DFT results

crystal & symmetry & system & functional & remark & result & experiment \\
\hline
Pt$_3$CuAl(151) & #63 & - & r²SCAN & - & surface energy per unit area 1.66 J m-2 & - \\
Na$_2$CdGe$_2$Se$_6$ & #9 & - & r2SCAN+rVV10 & - & crystal density 4.32 g/cc; energy above the lowest-energy combination of other phases 5 meV per atom; cohesive energy 3.24 eV per atom & - \\
Y$_2$CuS(010) & #63 & - & r²SCAN & - & surface energy per unit area 0.74 J m-2 & - \\
CaMo2O7 & P21 & V on Mo's site & r2SCAN, against HSE06's band edges & - & donor CTL below the CB minimum 3.30 eV; acceptor level above the VBM 1.80 eV; energy separation between the deepest defect level and the nearest band edge 1.80 eV & - \\
Y$_{13}$Mg$_2$ & #2 & - & r²SCAN & - & crystal density 4.16 g/cc; energy above the lowest-energy combination of other phases 57 meV per atom; cohesive energy 3.79 eV per atom; density of states at the Fermi energy 0.82 per eV per atom & - \\
BiCuOSe (bismuth copper oxyselenide) & #129 & - & HSE & - & calculated E$_g$ (direct) 1.32 eV; calculated band gap with SOC 0.76 eV & band gap 0.82 eV (powder, infrared diffuse reflectance) \\
PdRh2Te6 & C2/m & - & r²SCAN & - & volume per atom 24.9 Å3/atom & - \\
PtSnSb & #10 & - & GGA-PBEsol & - & shear modulus 33 GPa; Young modulus 89 GPa & - \\
Bi$_{11}$In$_{20}$OsSe$_{48}$ & #1 & - & r2SCAN+rVV10 & the magnetic order is undecided & maximum local moment m$_{max}$ 0.52 Bohr magnetons; magnetic polarization J 0.00 T; energy advantage of parallel spin alignment over the best alternative arrangement -1 meV per magnetic atom & - \\
CrCd16Sn15As24P8 & P1 & - & r2SCAN+rVV10 & - & E$_{form}$ -0.16 eV per atom & - \\
NiAlSi & #216 & - & r²SCAN & - & shear modulus 70 GPa; Young modulus 181 GPa & - \\
Cu16Zn8Sn7RuSe24S8 & P1 & - & r²SCAN & - & crystal density 5.46 g/cc; energy above the lowest-energy combination of other phases 38 meV per atom; cohesive energy 3.41 eV per atom & - \\
Al$_2$CrF$_9$ & #164 & - & r2SCAN+U & - & total magnetic moment per atom 0.00 μB/atom & - \\
rhombohedral barium cerate & #167 & - & r2SCAN (on a learned potential's structures, which DFT didn't relax again where its forces were small, with any size correction from that potential's own relaxations) & here with no correction for the supercell's size & E$_m$ (Cu_i, lowest-barrier path) 0.914 eV & - \\
spinel Lu$_2$MgSe$_4$ & - & - & r²SCAN & - & K$_0$ 59 GPa & - \\
CaYCu$_4$Si$_4$ & #123 & - & first-order quasi-harmonic phonons in HSE06 (with r2SCAN's k-mesh correction) & - & mean atomic volume at 300 K from the HSE06 hybrid functional with lattice vibrations included 16.22 Å3/atom; HSE06 share of the thermal expansion from γ > 0 modes offset by γ < 0 modes at 300 K 0.00 % & - \\